| crystal | space group | system | method | remark | result | experiment |
|---|---|---|---|---|---|---|
| intermetallic ScNbMoGa | P4mm | +0.5% biaxial strain in the (110) plane | r²SCAN+rVV10 | - | near-Fermi-level density of states (DOS, window half-width ≈ 0.2 eV) 0.660 states/eV per atom; mean magnitude of the group velocity on the Fermi surface 3.341 10⁵ m/s; E_strain 0.529 meV/atom; average in-plane normal stress (+ tensile, − compressive) 1.012 GPa | - |
| HfTiGe2C4 | P3m1 | - | r2SCAN | doubtful | electron effective mass 0.76 m_0 | - |
| SrPdSb | P-6m2 | +2% uniaxial strain along [1-100] | HSE06 | without LO-TO splitting | ω_max(Γ) 195 cm-1 | - |
| IrB (iridium boride) | P63/mmc | - | rMS-RPBEl | - | average volume per atom 10.4 A^3/atom | - |
| MnRuP4 (manganese ruthenium phosphide) | P2/m | on the lattice of MnRuAs4 | r2SCAN | doubtful | lowest Γ-point phonon frequency excluding acoustic modes (imaginary reported as negative) 144.8 cm-1 | - |
| intermetallic CaCu4Zn2 | I4/mmm | - | N12 | - | average volume per atom 14.7 A^3/atom | - |
| LiAgPb2Cl6 | R3 | - | TASK | - | electron effective mass 1.48 m_0 | - |
| α-TeO2 | P41212 | - | LDA | - | calculated E_g (direct) 3.014 eV | smallest direct gap 3.79 eV (alpha-TeO2 (paratellurite), powder, diffuse reflectance spectroscopy) |